formula & space group & experiment & theory & result \\
\hline
A15 Nb3Au & - & volume 17.66 Å³/atom (diffraction) & B3LYP & volume per atom 18 Å³/atom \\
hexagonal Sc3In & - & volume 23.13 Å³/atom (diffraction) & rVV10 & volume per atom 23 Å³/atom \\
K2AgIn3Se6 & #15 & - & DFT (PBEsol) & unit cell dimension a 11.662 Å; lattice constant b 11.653 Å; unit-cell parameter c 21.298 Å; angle between the a and c axes 98.13 degrees \\
CsOH & #36 & - & optB86b-vdW & volume per atom 18 Å³/atom \\